PBEsol predicts that NaAsSe2 (R-3m) has a conduction-band effective mass of 0.14 m_0.
rigid-ion Morse (force field) gives ordered Mg0.5Zn0.5O (P4/mmm) (+1% biaxial strain in the (001) plane) a V/N of 9.4 Å³ per atom.
SevenNet-0 (machine-learned potential) predicts that the hafnium tin platinum telluride Hf2Sn2PtTe10 (P3m1) (remark: doubtful: it includes the strain energy of another functional's geometry) has a formation enthalpy of -0.47 eV per atom.
PBEsol gives intermetallic WNi2Al (Fm-3m) a theoretical density of 10.89 g/cm^3, an average nearest-neighbor distance of 2.533 Å, an a-axis length of 5.849 Å and an avg. NN distance at the W site (8 neighbors) of 2.533 Å.
r2SCAN+D3(BJ) gives ordered Al0.5Ga1.5O3 (R3) (+3% biaxial strain in the (0001) plane, other dimensions held) a mh* (harmonic average over directions) of 1.677 m_0.
RPBE gives Mg2Zn3O5 (Imm2) a conduction-band effective mass of 0.27 m_0.
PBE predicts that 8H-ZnS (P63mc) has a mh* (harmonic average over directions) of 0.398 m_0. As measured, ZnS (phase not stated) has a hole mass of 0.58 m_e (300 K, zincblende and wurtzite not distinguished).
r2SCAN gives intermetallic SrCu2Ga (R-3m) (+1% uniaxial strain along [0001]) an a-axis length of 4.244 Å, a c lattice constant of 16.11 Å, a theoretical density of 5.639 g/cm^3, an average nearest-neighbor distance of 2.613 Å, a shortest bond length from Cu to its first coordination sphere of 2.474 Å and a distance from Cu to its farthest first-shell neighbor of 2.545 Å. In the lab, unstrained SrCu2Ga (R-3m) shows a = 4.271, c = 15.925 Å (diffraction).
LDA predicts that WTi3O8 (C222) (remark: doubtful: it includes the strain energy of another functional's geometry) has a formation enthalpy of -3.09 eV per atom.
SCAN gives the indium yttrium aluminum nitride In4YAl3N8 (Cm) a conduction-band effective mass of 0.18 m_0.
PBE predicts that a sheet of GeBi2Se2Te2 has an average nearest-neighbor distance of 2.931 Å, a vertical distance between the top and bottom atoms of 11.04 Å, an a-axis length of 4.218 Å and an avg. NN distance at the Bi site (6 neighbors) of 3.110 Å.
GFN1-xTB (tight binding) gives rock-salt GaP (Fm-3m) a bulk elastic modulus of 80 GPa. Experimentally, GaP (F-43m) has a bulk modulus of 88.8 GPa (single crystal, 300 K, from single-crystal elastic constants).
r2SCAN gives the cesium niobium oxide Cs3NbO8 (I-42m) (on the lattice of Rb3NbO8) a static dielectric constant ε0 of 6.4.
PBE0 predicts that ScGe2SbTe5 (P3m1) has a theoretical Eg of 1.26 eV.
PBEsol predicts that B20 NiSi (+2.4% uniaxial strain along [001]) has a V/N of 11.2 Å³ per atom. As measured, unstrained NiSi (Pnma) has a volume of 12.15 Å³/atom (diffraction).
PBE gives intermetallic Ag3Bi (Pm-3m) (remark: doubtful: differences from other cells or methods may come from unequal k-meshes, smearings or other settings; without LO-TO splitting) a highest optical phonon frequency at Γ of 113 cm^-1.
vdW-DF-C09 predicts that the strontium ruthenium niobium oxide Sr2RuNbO6 (P4/mmm) (at 4.5 GPa) (remark: doubtful) has a magnetic moment of 0.07 Bohr magnetons per atom.
PET-MAD-S 1.6 (machine-learned potential) predicts that ordered Hg0.5Zn0.5PtF6 (P-1) has a formation enthalpy of -1.78 eV per atom.
GW (G0W0 from PBE) predicts that the yttrium tantalum oxide YTaO4 (P-4m2) (at 10 GPa) has a theoretical minimum vertical band gap of 4.197 eV. As measured, YTaO4 (C2/c) at ambient pressure has a band gap of 5.0 eV (transmittance).
PBE gives HgSiN2 (P3m1) (at 7.5 GPa) an a-axis length of 3.072 Å, a c lattice constant of 5.901 Å, a theoretical density of 8.836 g/cm^3, an average nearest-neighbor distance of 1.842 Å, a shortest bond length from N to its first coordination sphere of 1.626 Å and a distance from N to its farthest first-shell neighbor of 1.888 Å.
HSE06 predicts that the calcium zinc oxide CaZnO2 (P3m1) has a theoretical minimum vertical band gap of 3.353 eV.
PBE predicts that Ruddlesden-Popper Sr3Fe2O6 (I4/mmm) (-1.2% biaxial strain in the (110) plane) has a perpendicular strain ε⊥ along the (110) normal of 0.596 %.
WC gives Ca3SiSe (P3m1) a formation enthalpy of -0.91 eV per atom.
r2SCAN gives ThBi2 (P4/nmm) (at 2 GPa) a theoretical Eg of 0.00 eV.